We ran mBEEF on a (0001) film of Fe2Al (about 10 Å thick ({111} on the underlying cubic axes)) and found that its DOS within ~0.2 eV of EF is 0.575 states/eV per atom, its spin polarization near the Fermi level is -25.90 % and its max. atomic spin moment ms is 2.480 μ_B. We ran PET-OMat-S (machine-learned potential) on bismuth incorporated on the magnesium sublattice in chalcopyrite MgSiAs2 (substitution level 1/16) and found that its substitution energy E_sub is 2.18 eV. When a (100) slab of ordered Cd0.4Hg0.4Zn0.2S in I-4m2 (6.1 Å thick layer) is calculated with hybrid DFT (HSE06), the calculated energy band gap is 2.19 eV. We ran r2SCAN+rVV10 on a (10-10) slab of AlGa2Ni3 in P-3m1 (10.5 Å thick layer) and found that its workfunction is 4.83 eV. We ran hybrid DFT (HSE06) on a (11-20) slab of SrCsBr3 in R3c (8.4 Å thick layer) and found that its valence band maximum below the vacuum level is 7.30 eV. We ran HSEsol+SOC on a neutral platinum-site vacancy in GaPtMg2O6 in R3 (simulation box of 40 atoms) (remark: doubtful: the run may have ended in a false, metastable or unconverged electronic or spin state) and found that its DOS within ~0.4 eV of EF is 0.250 states/eV per atom. When Mg6PSe5 in R3m (far pair) is calculated with DFT (r2SCAN), the unit-cell parameter a is 8.350 Å, the lattice constant c is 31.23 Å and the minimum P–P separation is 5.928 Å. When a freestanding sheet of AgP2F12 is calculated with DFT (PBEsol), the workfunction is 9.36 eV. We ran r2SCAN+rVV10 on neutral rhodium on the silver site in AgRh2Se4 in I41/amd (vs. pure elements, 28 atoms/cell) (remark: doubtful: it includes the strain energy of another functional's geometry) and found that its energy of formation is 0.02 eV. We ran HSE06+D3 on a freestanding sheet of PdP2S6 in C2 (1L) and found that its cleavage energy Ecl is 0.22 J/m2. We ran r2SCAN+D3(BJ)-ATM on titanium incorporated on the niobium sublattice in NbSc2LiO6 in R3 (substitution level 1/4) (remark: doubtful: differences from other cells or methods may come from unequal k-meshes, smearings or other settings) and found that its max. atomic spin moment ms is 0.268 μ_B. We ran EAM (force field) on a (110) slab of PtZr2Mg in P4mm (4.7 Å thick layer) and found that its surface energy γ is 1.40 J/m2. We ran r2SCAN+SOC on the (11-20) surface of YScPd4Sn2 in R-3m (9.3 Å film) (remark: doubtful: it includes the strain energy of another functional's geometry) and found that its surface energy γ is 1.18 J/m2. We ran DFT (PBEsol) on Ba4Cu3 in C2/m and found that its average volume per atom is 35.4 A^3/atom. When sulfur incorporated on the nitrogen sublattice (next to 3 Ta and 3 Ti) in Al2TaTi3N2 in P3m1 (substitution level 1/8) is calculated with DFT (r2SCAN), the DOS within ~0.4 eV of EF is 0.445 states/eV per atom. We ran DFT-LDA on a (010) slab of Cd3LiCsO4 in Cm (7.5 Å thick layer) and found that its EA is 3.74 eV. When titanium incorporated on the vanadium sublattice in NbTa4VC6 in P3m1 (substitution level 1/4) is calculated with hybrid DFT (HSE06), the DOS within ~0.4 eV of EF is 0.259 states/eV per atom. We ran DFT-LDA on Ca substituting for Mg in orthorhombic MgSiN2 in Pna21 (1 in 8) (remark: doubtful: it includes the strain energy of another functional's geometry) and found that its substitution energy E_sub is 0.20 eV. We ran DFT (PBEsol) on a neutral vacancy in Rh (simulation box of 27 atoms) and found that its DOS within ~0.4 eV of EF is 1.436 states/eV per atom. When the (110) surface of La2AgCu in P4/mmm (13.1 Å film) is calculated with HISS, the DOS within ~0.2 eV of EF is 0.778 states/eV per atom. We ran DFT (PBEsol) on a (100) slab of Mo2V7 in C2/m (4.5 Å thick layer) and found that its workfunction is 3.77 eV. We ran DFT (r2SCAN) on zinc incorporated on the aluminum sublattice in AlCuPt2 in P4/mmm (substitution level 1/8) and found that its DOS within ~0.4 eV of EF is 0.222 states/eV per atom. We ran PBEsol+SOC on a (10-10) slab of Bi2NdLi3 in P-3m1 (4.0 Å thick layer) and found that its surface energy γ is 0.84 J/m2. When a neutral vanadium-site vacancy in PVS4 in P-1 (simulation box of 36 atoms) is calculated with r2SCAN+D3(BJ) (remark: doubtful: the cells may be in different spin or electronic states, so their differences needn't come from the stated change), the spin polarization near the Fermi level is 15.93 %, the net magnetic moment of the simulation cell (spin only) is 2.881 μ_B and the max. atomic spin moment ms is 0.984 μ_B. When carbon incorporated on the nitrogen sublattice (site 2 of 3) in WYN3 in Pm (substitution level 1/21) is calculated with DFT (r2SCAN), the substitution energy E_sub is 3.75 eV. When In substituting for Sn in MgCd3Sn2O8 in Imm2 (1 in 4) is calculated with DFT-LDA (remark: doubtful), the net magnetic moment of the simulation cell (spin only) is 0.000 μ_B and the max. atomic spin moment ms is 0.000 μ_B. When CuNa2N in P4/mmm is calculated with DFT (r2SCAN), the average volume per atom is 20.9 A^3/atom. When a (11-20) slab of GeC in P-6m2 (8.0 Å thick layer) is calculated with hybrid DFT (HSE06), the calculated energy band gap is 0.00 eV. Experimentally, ZnLiPO4 (Cc) has a volume of 12.02 Å³/atom (diffraction). We ran hybrid DFT (HSE06) on ZnLiPO4 in I-4 and found that its average volume per atom is 12.0 A^3/atom. When a (10-11) slab of Ga4Mn3 in R-3m (3.5 Å thick layer) is calculated with DFT (PBEsol) (remark: doubtful), the DOS within ~0.2 eV of EF is 0.603 states/eV per atom and the spin polarization near the Fermi level is -32.50 %. We ran PET-MAD-S 1.6 (machine-learned potential) on AlFrPo2 in C2/c (remark: doubtful: it relaxed to a cell whose proportions differ from the given one's by over 8%) and found that its lowest q = 0 optical phonon frequency ν_opt (minus sign if imaginary) is 26.92 1/cm. When Ga4PBiSb2 in P-42m is calculated with DFT (PBEsol), the formation energy per atom is -0.09 eV per atom.